Simulation summary

compound & space group & method & V/N [A^3/atom] & experiment \\
\hline
orthorhombic ScSi$_2$ & Cmcm & LDA & 15.9 & ScSi2 (P6/mmm): volume 15.02 Å³/atom (diffraction) \\